DFT results

As measured, unstrained ZrSi (Cmcm) has a volume of 17.49 Å³/atom (diffraction). At the r2SCAN level, β-zirconium monosilicide (space group Cmcm, No. 63) ((010) biaxial strain, ε = +3%) shows a V/N of 18.5 Å³/atom.

At the PBEsol level, monoclinic SrOF (space group C2/m, No. 12) shows a lowest q = 0 optical phonon frequency ν_opt (minus sign if imaginary) of 92.61 cm⁻¹, a mean clamped-ion dielectric constant of 2.679 and a static refractive index n(0) averaged over directions of 1.637.